{"formula": "Cr2Pd3Pt3", "sg": "Fmmm", "case": "spins ferromagnetic", "xc": "r2SCAN", "remark": "doubtful: it includes the strain energy of another functional's geometry", "energy of formation [eV per atom]": -0.24}
{"formula": "rhombohedral S₈V₃Zr", "sg": "R-3m, No. 166", "xc": "rev-vdW-DF2", "net moment [μB per atom]": 0.17}
{"formula": "Ti3Mo2Cu", "sg": "P4/mmm", "xc": "LDA", "volume [Å³ per atom]": 14.5}
{"formula": "monoclinic Mo₃Ti₄", "sg": "Cm, No. 8", "case": "pressure: 15 GPa", "xc": "HSE06", "density of states within about 0.2 eV of the Fermi level [states/eV per atom]": 0.721}
{"formula": "triclinic Nb₇Ta₄", "sg": "P-1, No. 2", "case": "pressure: 3 GPa", "xc": "SG4", "density of states within about 0.4 eV of the Fermi level [states/eV per atom]": 1.401}
{"formula": "hexagonal Bi₂Mn₆Ni", "sg": "P-62m, No. 189", "case": "-3% (10-10) biaxial strain", "xc": "rev-vdW-DF2", "density of states within about 0.2 eV of the Fermi level [states/eV per atom]": 0.585, "largest spin moment on one atom [μB]": 3.606}
{"formula": "AuInO2", "sg": "R-3m", "xc": "PBEsol", "energy of formation [eV per atom]": -1.04}
{"formula": "rhombohedral AlO₃Ti", "sg": "R3m, No. 160", "xc": "r2SCAN", "volume [Å³ per atom]": 10.3}
{"formula": "trigonal MgS₃Sr₂", "sg": "P-3m1, No. 164", "xc": "PET-OMAD-S (machine-learned potential)", "bulk modulus [GPa]": 58}
{"formula": "cubic HfO₆PtSr₂", "sg": "Fm-3m, No. 225", "case": "pressure: 10 GPa", "xc": "LAK", "computed smallest direct gap [eV]": 2.668}
{"formula": "rhombohedral ErKO₂", "sg": "R-3m, No. 166", "xc": "HSE06", "largest spin moment on one atom [μB]": 2.955}
{"formula": "orthorhombic PbSb₂SrZn", "sg": "Cmc2₁, No. 36", "xc": "PBEsol", "energy of formation [eV per atom]": -0.41}
{"formula": "Si3Bi4", "sg": "P-43m", "xc": "PET-OMat-S (machine-learned potential)", "lowest optical phonon at the zone centre (negative if imaginary) [cm⁻¹]": 45.00}
{"formula": "C4N4O4Si", "sg": "P21/c", "xc": "rev-vdW-DF2", "computed band gap [eV]": 5.66}
{"formula": "tetragonal F₆MoNb", "sg": "P4/mmm, No. 123", "xc": "MS-B86bl", "density of states within about 0.2 eV of the Fermi level [states/eV per atom]": 0.274, "spin polarisation near the Fermi level [%]": -100, "largest spin moment on one atom [μB]": 2.501}
{"formula": "orthorhombic ordered Ga₀.₅In₀.₅P₀.₅As₀.₅", "sg": "Pmm2, No. 25", "case": "pressure: 1 GPa", "xc": "HSE06", "lattice constant a [Å]": 4.043, "lattice constant b [Å]": 4.067, "lattice constant c [Å]": 5.790, "density [g/cm³]": 5.065, "mean distance to the nearest neighbour [Å]": 2.446, "shortest distance from P to its first shell of neighbours [Å]": 2.399}
{"formula": "monoclinic ordered GeSb₂Se₀.₅Te₃.₅", "sg": "Pm, No. 6", "xc": "r2SCAN+rVV10", "volume [Å³ per atom]": 30.7}
{"formula": "rhombohedral As₂GeTe₄", "sg": "R-3m, No. 166", "case": "+0.5% (0001) biaxial strain", "xc": "r2SCAN+rVV10", "lattice constant a [Å]": 4.110, "lattice constant c [Å]": 40.08, "density [g/cm³]": 6.229, "mean distance to the nearest neighbour [Å]": 2.881, "shortest distance from Te to its first shell of neighbours [Å]": 2.837, "longest distance from Te to its first shell of neighbours [Å]": 3.006, "measured": "unstrained As2GeTe4 (trigonal, R-3m): a = 4.083, c = 40.38 Å, density = 6.26 g/cm³ (X-ray density)"}
{"formula": "rhombohedral Cd₄Ni₂Pt", "sg": "R-3m, No. 166", "xc": "SevenNet-l3i5 (machine-learned potential)", "shear modulus (Hill average) [GPa]": 18.45, "Young's modulus (Hill average) [GPa]": 51.51, "elastic constant C11 [GPa]": 103.1, "elastic constant C12 [GPa]": 78.14, "elastic constant C13 [GPa]": 67.43, "elastic constant C33 [GPa]": 110.2}
{"formula": "hexagonal MnPPd", "sg": "P-62m, No. 189", "xc": "HSE12s", "remark": "not the ground state", "density of states within about 0.2 eV of the Fermi level [states/eV per atom]": 0.254, "spin polarisation near the Fermi level [%]": 62.45, "largest spin moment on one atom [μB]": 4.484}
{"formula": "orthorhombic CrN₅Nb₃Ru", "sg": "Imm2, No. 44", "xc": "HSE06", "computed band gap [eV]": 0.00}
{"formula": "monoclinic C₁₈H₁₀Cl₂O₂S₂", "sg": "P2₁/c, No. 14", "xc": "HSE06+D3(BJ)", "volume [Å³ per atom]": 11.2, "measured": "volume = 11.04 Å³/atom (130 K, diffraction)"}
{"formula": "In2Se5", "sg": "Cc", "case": "-2% uniaxial strain along [100]", "xc": "r2SCAN+D3(BJ)", "lattice constant a [Å]": 4.015, "lattice constant b [Å]": 15.62, "lattice constant c [Å]": 12.32, "density [g/cm³]": 5.383, "mean distance to the nearest neighbour [Å]": 2.497, "shortest distance from In to its first shell of neighbours [Å]": 2.545}
{"formula": "AsCl3", "sg": "R-3", "xc": "DSH", "computed band gap [eV]": 7.00}
{"formula": "A15 AuTa₃", "case": "-1% (111) biaxial strain", "xc": "PBEsol", "density of states within about 0.2 eV of the Fermi level [states/eV per atom]": 1.431, "energy relative to the unstrained cell [meV/atom]": 1.939, "mean in-plane stress, positive in tension [GPa]": -2.020}
{"formula": "tetragonal GeHfO₃", "sg": "P4mm, No. 99", "xc": "PET-OMAD-S (machine-learned potential)", "volume [Å³ per atom]": 13.4}
{"formula": "SrNiSO6", "sg": "P312", "case": "+1% biaxial strain in the (0001) plane", "xc": "HSE06", "volume [Å³ per atom]": 11.5}
{"formula": "monoclinic Nb₃O₈Sn", "sg": "P2, No. 3", "xc": "PET-OMat-S (machine-learned potential)", "lowest optical phonon at the zone centre (negative if imaginary) [cm⁻¹]": 65.82}
{"formula": "rhombohedral BiSnTe₃", "sg": "R-3, No. 148", "xc": "HSE06+D3(BJ)", "computed band gap [eV]": 0.43}
{"formula": "monoclinic C₂H₃AuClN", "sg": "P2₁/m, No. 11", "case": "pressure: 0.5 GPa", "xc": "HSE06+D3", "computed smallest direct gap [eV]": 4.828, "hole mass (harmonic mean over directions) [m_e]": 3.168}
{"formula": "monoclinic IrLa₄O₇", "sg": "C2/m, No. 12", "xc": "vdW-DF-C09", "computed band gap [eV]": 0.00}
{"formula": "monoclinic C₄H₁₂Cl₂PtS₂", "sg": "P2₁/c, No. 14", "case": "pressure: 0.5 GPa", "xc": "ωB97X", "computed smallest direct gap [eV]": 9.229}